Within mBJ, a N-on-O substitution (site 2 of 4) in monoclinic Y2TaNbO8 (yttrium tantalum niobium oxide) in C2 (x_N = 6.25%) (remark: doubtful) is found to have a theoretical widest gap near the Fermi level of 2.748 eV.
Within RPBE, a Se-on-Sb substitution in hexagonal KHgSb (potassium mercury antimonide) in P6_3/mmc (x_Se = 25%) is found to have a theoretical gap between filled and empty levels of 0.000 eV.
trigonal Al1 As1 In2 P2 (11-20) in P3m1 (film 8.2 angstroms in thickness) was studied in SCAN, where its electron affinity equals 4.0 eV.
A Br-on-Se substitution (next to 3 W) in trigonal S2 Se2 Ta1 W1 in P3m1 (1/8 substitution) was studied in r2SCAN+rVV10, where its lattice constant a equals 3.314 Å, its lattice constant c equals 12.52 Å, its mean distance from the doped site to its 3 nearest neighbours equals 2.613 Å and its change in volume per atom equals -1.311 %.
Within GGA-PBEsol, cubic As1 B4 N3 in P-43m is found to have a theoretical band gap of 0.4 eV.
As measured, C1 Li2 O3 (C2/c) has a volume of 9.88 Å³/atom (diffraction). Within GGA-PBE, monoclinic C1 Li2 O3 in C2/m is found to have a volume of 9 Å³ per atom.
Within GGA-PBEsol, hexagonal TiCoGe (titanium cobalt germanide) in P-62m is found to have a volume of 13 Å³ per atom.
Within GGA-PBEsol, a Bi-on-Si substitution (site 1 of 2) in orthorhombic Ge1 O8 Si3 in Cmmm (1/12 substitution) is found to have a theoretical gap between filled and empty levels of 0.000 eV.
Within LDA, Al2PBi in R3m is found to have a volume of 25 Å³ per atom.
A P-on-S substitution in trigonal Hf1 S1 Se1 in P-3m1 (x_P = 12.5%) was studied in r2SCAN+rVV10 (remark: doubtful), where its net spin moment of the cell equals 0.003 μB and its largest spin moment on one atom equals 0.001 μB.
Within GGA-PBEsol, a Ni-on-Ir substitution (site 2 of 2) in tetragonal PaIr3 intermetallic in P4/mmm (+2.4% (001) epitaxial strain, dopant fraction 1/24) is found to have a density of states within about 0.4 eV of the Fermi level of 0.582 states/eV per atom.
cubic F6 O4 Sn1 Zr3 in Fm-3m was studied in GGA-PBEsol, where its density equals 5.897 g/cm³, its mean distance to the nearest neighbour equals 2.175 Å, its lattice constant a equals 10.87 Å and its mean distance from Sn to its 4 nearest neighbours equals 2.503 Å.
Within GGA-PBEsol, a Pb-on-Sb substitution in rhombohedral Y2Pt2BiSb (yttrium platinum bismuth antimonide) in R3m (1/4 substitution) (remark: doubtful: it includes the strain energy of another functional's geometry) is found to have a substitution energy of 1.1 eV.
Within LDA+U, a neutral Co vacancy in CoF2 in P42/mnm (24-atom cell) is found to have a net spin moment of the cell of 23 μB and a largest spin moment on one atom of 2.973 μB.
Within LDA, trigonal CsAu3S2 (cesium gold sulfide) in P-3m1 (remark: doubtful: it includes the strain energy of another functional's geometry) is found to have a formation energy of -0.3 eV per atom.
Within PBEsol+D3(BJ), a Se-on-As substitution (next to 3 Al and 3 Ga) in monoclinic GaAl3As4 (gallium aluminum arsenide) in C2/m (25% Se doping, -1.2% biaxial strain in the (11-20) plane) (remark: doubtful) is found to have a density of states within about 0.4 eV of the Fermi level of 0.182 states/eV per atom.
A neutral B vacancy in cubic TaB (tantalum boride) in Fm-3m (32-atom host supercell, Ta-rich regime) was studied in r²SCAN, where its formation energy equals 0.2 eV.
orthorhombic Ba1 O1 S1 Zn1 (100) in Cmcm (film 5.9 angstroms in thickness) was studied in optB88-vdW (remark: doubtful: it includes the strain energy of another functional's geometry), where its surface energy equals 1.1 J/m².
Within GGA-PBE, hexagonal AgAl intermetallic in P-6m2 is found to have a density of states within about 0.2 eV of the Fermi level of 0.258 states/eV per atom and a mean Fermi velocity of 9.948 10⁵ m/s.
K4MgNi3F12 in Im-3m was studied in GGA-PBEsol (remark: not the ground state), where its volume equals 13 Å³ per atom.
B2 CoFe (110) (film 6.0 angstroms in thickness) was studied in GGA-PBE, where its magnetic moment equals 2.2 μB per atom.
Within GGA-PBE, the (11-20) facet of trigonal MgZnSe2 (magnesium zinc selenide) in P3m1 (film 4.1 angstroms in thickness) is found to have an electron affinity of 3.3 eV.
Within vdW-DF-C09, a neutral Se vacancy (site 4 of 4) in monoclinic Hf3ZrSe8 (hafnium zirconium selenide) in P2/m (24-atom supercell, referenced to the pure elements) (remark: doubtful: it includes the strain energy of another functional's geometry) is found to have a formation energy of 4.1 eV.
Within GGA-PBEsol, a sheet of HfZrS2Se2 is found to have a lattice constant a of 3.663 Å, a lattice constant b of 6.348 Å, a mean distance to the nearest neighbour of 2.580 Å, a height between the outermost atoms of 3.239 Å and a mean distance from Se to its 3 nearest neighbours of 2.664 Å.